First-principles data

DFT-PBEsol predicts that NaBaSrO6Cl in F-43m has a lattice constant a of 7.894 Å. DFT-PBE gives Si substituting for P (site 2 of 2) in Ga8P7As in F-43m (7.14% Si) a lattice constant a of 11.09 Å, a mean distance from the doped site to its 4 nearest neighbours of 2.404 Å and a change in volume per atom of 0.513 %. DFT-PBEsol gives the Fe-Pt-Ni compound FePt2Ni in Pmmm a lattice constant a of 2.680 Å, a lattice constant b of 3.632 Å, a lattice constant c of 5.388 Å, a density of 15.98 g/cm³, a mean distance to the nearest neighbour of 2.626 Å and a shortest distance between two atoms of 2.623 Å. As measured, FePt2Ni (ferronickelplatinum, P4/mmm) has a density of 15.39 g/cm³. DFT-PBE gives a sheet of TaNbS2Te2 a lattice constant a of 3.453 Å, a lattice constant b of 6.028 Å, a mean distance to the nearest neighbour of 2.572 Å, a height between the outermost atoms of 4.019 Å and a mean distance from S to its 3 nearest neighbours of 2.455 Å. DFT-PBE predicts that Cu substituting for Ge in GeFe2O4 in Fd-3m (1 in 4) has a lattice constant a of 8.473 Å, a mean distance from the doped site to its 4 nearest neighbours of 1.995 Å and a change in volume per atom of 0.697 %. PBE+D3(BJ) predicts that CrAlO2Cl2 in Pmm2 has a lattice constant a of 3.161 Å, a lattice constant b of 3.783 Å and a lattice constant c of 7.805 Å. DFT-r2SCAN predicts that an In_{Cd} center in cadmium diarsenide (CdAs2) in I4_122 (1/8 substitution) has a lattice constant a of 8.051 Å, a lattice constant c of 4.771 Å, a mean distance from the doped site to its 4 nearest neighbours of 2.778 Å and a change in volume per atom of 1.247 %. DFT-PBEsol gives BAlP2 in P-4m2 a lattice constant a of 3.469 Å and a lattice constant c of 5.213 Å. rev-vdW-DF2 gives MoSeTe in P-6m2 a lattice constant a of 3.416 Å and a lattice constant c of 13.55 Å. DFT-PBE predicts that the Hf-Sn compound HfSn2 in P6_222 has a lattice constant a of 5.533 Å, a lattice constant c of 7.698 Å, a density of 10.15 g/cm³, a mean distance to the nearest neighbour of 3.020 Å and a shortest distance between two atoms of 3.020 Å. Experimentally, it has a = 5.482, c = 7.611 Å (polycrystal, powder X-ray diffraction). DFT-PBEsol predicts that an In_{Cd} center in SrCdPI in Pmm2 (1/8 substitution) has a lattice constant a of 4.508 Å, a lattice constant b of 4.962 Å, a lattice constant c of 6.913 Å, a mean distance from the doped site to its 2 nearest neighbours of 2.543 Å and a change in volume per atom of 0.518 %. DFT-r2SCAN predicts that a Sb_{S} center (site 1 of 2) in Mg2Hg2SeS3 in Fmm2 (1/12 substitution) has a lattice constant a of 8.364 Å, a lattice constant b of 8.311 Å, a lattice constant c of 11.82 Å, a mean distance from the doped site to its 4 nearest neighbours of 2.740 Å and a change in volume per atom of 2.280 %. DFT-PBE gives Sn substituting for Ga in GaAlAsSb in P3m1 (1 in 9) a lattice constant a of 4.266 Å, a lattice constant c of 6.963 Å, a mean distance from the doped site to its 4 nearest neighbours of 2.768 Å and a change in volume per atom of 1.566 %. DFT-PBEsol gives α-tin a lattice constant a of 6.529 Å, a density of 5.667 g/cm³, a mean distance to the nearest neighbour of 2.827 Å and a shortest distance between two atoms other than H of 2.827 Å. In the lab, Sn (Fd-3m) shows a = 6.491 Å (cubic (FCC lattice)) and a density of 5.8 g/cm³ (α, 293 K). PBE+D3(BJ) predicts that 1T-SnSe2 in P-3m1 has a lattice constant a of 3.842 Å, a lattice constant c of 6.009 Å, a density of 5.982 g/cm³, a mean distance to the nearest neighbour of 2.731 Å and a mean spacing of the layers of 6.009 Å. Experiment gives it a = 3.811, c = 6.137 Å (powder X-ray diffraction) and a density of 6.01 g/cm³ (trigonal). DFT-PBE gives B2 LaMg in Pm-3m a lattice constant a of 3.968 Å, a density of 4.338 g/cm³, a mean distance to the nearest neighbour of 3.436 Å and a mean distance from Mg to its 8 nearest neighbours of 3.436 Å. As measured, it has a = 3.973 Å (CsCl type). DFT-r2SCAN predicts that a B_{C} center in β-dipotassium carbonate (with 25% boron) has a lattice constant a of 5.613 Å, a lattice constant b of 10.11 Å, a lattice constant c of 6.754 Å, a mean distance from the doped site to its 3 nearest neighbours of 1.358 Å and a change in volume per atom of 1.129 %. DFT (LDA) gives Ga5As4Sb in Cm a lattice constant a of 6.996 Å, a lattice constant b of 12.15 Å and a lattice constant c of 16.70 Å. DFT-PBEsol predicts that a La_{Y} center (10-fold site) in Y4As2S3 in P-6m2 (1/12 substitution) has a lattice constant a of 8.217 Å, a lattice constant c of 3.853 Å, a mean distance from the doped site to its 2 nearest neighbours of 2.735 Å and a change in volume per atom of 1.292 %. DFT-PBE gives a (100) film of titanium nickel silicide TiNiSi2 (slab thickness of about 8 Å, surface indexed in the ordered cell) a lattice constant a of 4.986 Å, a lattice constant b of 5.524 Å, a mean distance to the nearest neighbour of 2.403 Å and a height between the outermost atoms of 5.983 Å. DFT-PBEsol gives GeBi2Se2Te2 in R-3m a lattice constant a of 4.136 Å, a lattice constant c of 39.16 Å, a density of 7.760 g/cm³, a mean distance to the nearest neighbour of 2.921 Å and a shortest distance between two atoms of 2.784 Å. DFT-PBEsol gives Si substituting for Ga (next to 4 As) in Ga2AlPAs2 in P3m1 (25% Si) a lattice constant a of 3.992 Å, a lattice constant c of 9.476 Å, a mean distance from the doped site to its 4 nearest neighbours of 2.384 Å and a change in volume per atom of -0.422 %. DFT-PBEsol gives δ-molybdenum mononitride in P6_3mc a lattice constant a of 5.687 Å and a lattice constant c of 5.623 Å. As measured, it has a = 5.725, c = 5.608 Å (hexagonal, superstructure cell with doubled axes). DFT-PBE predicts that a sheet of BiSbSeTe2 has a lattice constant a of 4.290 Å, a lattice constant b of 7.441 Å, a mean distance to the nearest neighbour of 2.980 Å, a height between the outermost atoms of 7.397 Å and a mean distance from Se to its 3 nearest neighbours of 2.872 Å. DFT-PBE predicts that Ge substituting for Al in Co2FeAl in P4/mmm (25% Ge) has a lattice constant a of 2.873 Å, a lattice constant c of 5.655 Å, a mean distance from the doped site to its 8 nearest neighbours of 2.484 Å and a change in volume per atom of 0.339 %. DFT-r2SCAN predicts that the Nb-Mo compound NbMo2 in P-3m1 has a lattice constant a of 4.503 Å, a lattice constant c of 2.790 Å, a density of 9.652 g/cm³, a mean distance to the nearest neighbour of 2.756 Å and a shortest distance between two atoms of 2.750 Å. DFT-PBEsol predicts that HfZrSi2O8 in C2/m has a lattice constant a of 15.11 Å, a lattice constant b of 3.043 Å and a lattice constant c of 6.851 Å. DFT-PBE gives Ge3C in P3m1 a lattice constant a of 3.661 Å and a lattice constant c of 12.23 Å. DFT-PBE predicts that the hafnium nickel silicide HfNi2Si2 in I4/mmm (ε_biaxial = -1.6%, strain plane (001)) has a lattice constant a of 3.692 Å and a lattice constant c of 9.853 Å. DFT-PBE gives In3Ga2P3As2 in Cm a lattice constant a of 7.200 Å, a lattice constant b of 4.158 Å and a lattice constant c of 17.10 Å. DFT-PBE predicts that a S_{Cl} center (site 2 of 2) in K5Cl3Br2 in C2/m (with 11.1% sulfur) has a lattice constant a of 15.17 Å, a lattice constant b of 4.630 Å, a lattice constant c of 11.36 Å, a mean distance from the doped site to its 6 nearest neighbours of 3.284 Å and a change in volume per atom of 0.558 %. DFT-PBE predicts that C substituting for P in AlGaP2 in P-4m2 (1 in 16) has a lattice constant a of 3.852 Å, a lattice constant c of 5.445 Å, a mean distance from the doped site to its 4 nearest neighbours of 2.021 Å and a change in volume per atom of -3.201 %.